DFT results

MnS2 (R-3m, No. 166) was studied in HSE06, where its calculated band-gap energy equals 0.52 eV. Experiment gives MnS2 (Pa-3) a band gap of 2.0 eV (approximate value quoted from Zhou et al.).
Within PBE, Y7As3 (P63mc, No. 186) is found to have a calculated band-gap energy of 0.00 eV.
Within r2SCAN+rVV10, IrSBr5 (P-1, No. 2) is found to have a mean atomic volume of 28.9 Å³/atom.
Within r2SCAN+U, monoclinic V2O3 is found to have a spin polarisation of the current along its most favourable direction of 0.0 %, a maximum altermagnetic spin splitting of 0.00 eV, an average altermagnetic (AM) splitting of opposite-spin bands of 0.000 eV and an altermagnetic (AM) stabilisation energy ΔE = min(E_non-AM) − min(EAM) of -16.6 meV per magnetic atom.
K3As7 (P1, No. 1) was studied in r2SCAN+rVV10, where its formation energy from the elements equals -0.39 eV/atom.
Within r2SCAN, BaPa2O6 (I4/mmm) is found to have a mean atomic volume of 14.5 Å³/atom.
VO (R-3m, No. 166) was studied in r2SCAN+U, where its formation energy from the elements equals -2.10 eV/atom. In experiments on VO (Fm-3m), the formation enthalpy is -440 kJ/mol (298 K).
RbVCl3 (P63/mmc) was studied in PBE, where its mean atomic volume equals 26.8 Å³/atom. Experiment gives it a volume of 25.77 Å³/atom (diffraction).
BiCuOTe (P4/nmm) was studied in r2SCAN+rVV10, where its density ρ equals 8.99 g cm⁻³, its decomposition energy ΔEd (compound minus competing phases) equals 23 meV atom⁻¹ and its cohesive energy equals 3.65 eV/atom.
Tl3AsO4 (P63, No. 173) was studied in r2SCAN, where its density ρ equals 7.25 g cm⁻³ and its cohesive energy equals 3.75 eV/atom.
Within r2SCAN+U+rVV10, MnGaO3 (C2/m, No. 12) is found to have a magnetization M of 0.00 μB/atom.
CsAuCl3 (P-421c, No. 114) was studied in r2SCAN+rVV10, where its magnetization M equals 0.00 μB/atom.
Within PBE, MnCuZn (Imma, No. 74) is found to have a max. atomic moment of 3.75 μB, a magnetization of 0.00 T, a magnitude of the spin polarization at the Fermi level of 0.0 % and an E(lowest non-FM order) − E(FM) of -269 meV per magnetic atom.
Within r2SCAN, LiCa2Os3 (R-3m, No. 166) is found to have a magnetization M of 0.00 μB/atom.
Within r2SCAN+U, CdFe(CO3)2 (P-1, No. 2) is found to have a formation energy from the elements of -1.60 eV/atom.
Within HSEsol, Li4GeSe4 (P-43m, No. 215) is found to have a formation energy from the elements of -0.91 eV/atom.
Within r2SCAN, post-perovskite NaZnF3 (Cmcm, No. 63) is found to have a magnetization M of 0.00 μB/atom.
Within r2SCAN+rVV10, SrMgSnF6 (Pmn21) is found to have a formation energy from the elements of -3.52 eV/atom.
Within r2SCAN, Li3CuS2 (R3m, No. 160) is found to have a magnetization M of 0.00 μB/atom.
TlAl2SbO6 (P-3, No. 147) was studied in r2SCAN+rVV10, where its formation energy from the elements equals -2.24 eV/atom.
Rb2MgCdF6 (P4/mmm) was studied in HSE06, where its calculated Eg^dir equals 7.50 eV.
Within r2SCAN, KTi4CO4 (R-3m, No. 166) is found to have a calculated band-gap energy of 0.00 eV.
KAl2PS6 (I4cm, No. 108) was studied in r2SCAN, where its calculated band-gap energy equals 3.19 eV.
LiNdTiO4 (P4/nmm, No. 129) was studied in r2SCAN, where its mean atomic volume equals 12.0 Å³/atom.
Within r2SCAN+rVV10, rorisite (CaClF) (P4/nmm) is found to have a mean atomic volume of 16.8 Å³/atom. Experimentally, it has a volume of 17.23 Å³/atom (diffraction).
Within r2SCAN+rVV10, PbB2O3F2 (C2/m, No. 12) is found to have a formation energy from the elements of -2.56 eV/atom.
LiMoP2O7 (C2, No. 5) was studied in r2SCAN, where its formation energy from the elements equals -2.29 eV/atom.
Within PBE, MnP2O6 (I-42m, No. 121) is found to have a formation energy from the elements of -2.00 eV/atom.
DyMnO3 (Pnma, No. 62) was studied in r2SCAN+U fit to orders, mean field, where its TC^MFA (total-energy mapping) equals 155 K.
Within r2SCANh, Li4TeO5 (I4/m, No. 87) is found to have a magnetization M of 0.00 μB/atom.
Mn2Rh3Sb (P-3m1, No. 164) was studied in r2SCAN, where its density ρ equals 9.98 g cm⁻³, its decomposition energy ΔEd (compound minus competing phases) equals 3 meV atom⁻¹, its cohesive energy equals 4.75 eV/atom and its DOS(EF) equals 0.23 per eV per atom.
Within r2SCAN, ErZnF5 (C2/c) is found to have a density ρ of 5.47 g cm⁻³ and a decomposition energy ΔEd (compound minus competing phases) of 62 meV atom⁻¹.